C6H16F2N2O6SU (P-1): calculated and measured properties

### Volume
| source | value | notes |
|---|---|---|
| r2SCAN+rVV10 | 9.01 Å³/atom | calculated |
| lab | 9.26 Å³/atom | 150 K, diffraction |